{"formula": "tetragonal VTi2CN2", "sg": "I4/mmm", "xc": "PBE", "volume [Å³/atom]": 9.5}
{"formula": "B2 RuGa", "sg": "Pm-3m", "xc": "PBEsol", "volume [Å³/atom]": 13.4, "experiment": "volume 13.64 Å³/atom (diffraction)"}
{"formula": "w-BN", "sg": "P63mc", "case": "at 6 GPa", "xc": "r²SCAN+D3(BJ)", "volume [Å³/atom]": 5.8, "experiment": "BN (F-43m) at ambient pressure: volume 5.91 Å³/atom (diffraction)"}
{"formula": "cubic Nb3ZrC4", "sg": "Pm-3m", "xc": "LDA", "volume [Å³/atom]": 11.1}
{"formula": "hexagonal Cu3Ni", "sg": "P-6m2", "xc": "PET-OMat-S (machine-learned potential)", "volume [Å³/atom]": 11.5}
{"formula": "tetragonal In", "sg": "I4/mmm", "case": "+1.5% biaxial strain in the (001) plane", "xc": "PET-OMAD-S (machine-learned potential)", "volume [Å³/atom]": 25.6, "experiment": "unstrained In (I4/mmm): volume 26.02 Å³/atom (diffraction)"}
{"formula": "rock-salt HfN", "sg": "Fm-3m", "case": "+0.8% uniaxial strain along [110]", "xc": "r²SCAN", "volume [Å³/atom]": 11.6, "experiment": "unstrained HfN (Fm-3m): volume 11.53 Å³/atom (diffraction)"}
{"formula": "rock-salt MgS", "sg": "Fm-3m", "xc": "PBE", "volume [Å³/atom]": 17.9, "experiment": "volume 17.61 Å³/atom (diffraction)"}
{"formula": "LiI", "sg": "Fm-3m", "xc": "rSCAN", "volume [Å³/atom]": 27.4, "experiment": "volume 27.00 Å³/atom (diffraction)"}
{"formula": "trigonal NbHf2CN2", "sg": "P3m1", "xc": "PBEsol", "volume [Å³/atom]": 11.4}
{"formula": "beta-LiAl", "sg": "Fd-3m", "xc": "PBE+D4", "volume [Å³/atom]": 15.6}
{"formula": "orthorhombic TiWN", "sg": "Pmn21", "xc": "r²SCAN", "volume [Å³/atom]": 12.0}
{"formula": "HInO2", "sg": "Pmn21", "xc": "PET-OMAD-S (machine-learned potential)", "volume [Å³/atom]": 9.9, "experiment": "volume 9.80 Å³/atom (diffraction)"}
{"formula": "cubic Cu3SbSe4", "sg": "P-43m", "xc": "PBEsol", "volume [Å³/atom]": 19.9, "experiment": "Cu3SbSe4 (I-42m): volume 22.59 Å³/atom (diffraction)"}
{"formula": "cubic SnCuSc", "sg": "F-43m", "xc": "rSCAN", "volume [Å³/atom]": 19.8}
{"formula": "TiSiC2", "sg": "P3m1", "case": "+0.75% uniaxial strain along [11-20]", "xc": "r²SCAN", "volume [Å³/atom]": 11.7}
{"formula": "tetragonal RuSe2", "sg": "P42/mnm", "xc": "MACE-MPA-0 (machine-learned potential)", "volume [Å³/atom]": 20.6, "experiment": "RuSe2 (Pa-3): volume 17.42 Å³/atom (diffraction)"}
{"formula": "Ge2STe", "sg": "R3m", "case": "+1% biaxial strain in the (0001) plane", "xc": "rev-vdW-DF2", "volume [Å³/atom]": 24.0}
{"formula": "tetragonal Zn2CdSe3", "sg": "I-4m2", "xc": "PET-OMAD-S (machine-learned potential)", "volume [Å³/atom]": 24.2}
{"formula": "cubic AgMo3", "sg": "Pm-3m", "xc": "r²SCAN", "volume [Å³/atom]": 15.7}
{"formula": "WC-type TaC", "xc": "SCAN", "volume [Å³/atom]": 11.4, "experiment": "TaC (Fm-3m): volume 11.04 Å³/atom (diffraction)"}
{"formula": "cubic Rb2Se", "case": "+2.4% biaxial strain in the (001) plane", "xc": "r²SCAN", "volume [Å³/atom]": 44.8, "experiment": "unstrained Rb2Se (Fm-3m): volume 42.97 Å³/atom (diffraction)"}
{"formula": "β1-Cu3Al", "sg": "Fm-3m", "case": "+2.4% biaxial strain in the (001) plane", "xc": "PET-OMat-S (machine-learned potential)", "volume [Å³/atom]": 12.5}
{"formula": "TiMoN2", "sg": "Imm2", "case": "-2.4% biaxial strain in the (001) plane", "xc": "PBEsol", "volume [Å³/atom]": 9.2}
{"formula": "gamma-TiAl", "sg": "P4/mmm", "case": "at 20 GPa", "xc": "LDA", "volume [Å³/atom]": 13.4}
{"formula": "trigonal Al3AsSb2", "sg": "P3m1", "xc": "LAK", "volume [Å³/atom]": 28.3}
{"formula": "defect chalcopyrite Ga2ZnTe4", "xc": "PBE", "volume [Å³/atom]": 31.7}
{"formula": "monoclinic Mo2WTa", "sg": "P2/m", "xc": "EAM (force field)", "volume [Å³/atom]": 16.2}
{"formula": "rhombohedral ZnGeN2", "sg": "R-3m", "case": "+1.2% biaxial strain in the (0001) plane", "xc": "PBEsol", "volume [Å³/atom]": 9.7, "experiment": "unstrained ZnGeN2 (Pna21): volume 11.40 Å³/atom (diffraction)"}
{"formula": "tetragonal AlCuTi", "sg": "I4mm", "xc": "MACE-MPA-0 (machine-learned potential)", "volume [Å³/atom]": 14.4}
{"formula": "CsCl-type AlCo", "case": "-1.6% biaxial strain in the (001) plane", "xc": "PBE", "volume [Å³/atom]": 11.4}
{"formula": "rhombohedral Ti2TaB6", "sg": "R-3m", "xc": "PBEsol", "volume [Å³/atom]": 8.6}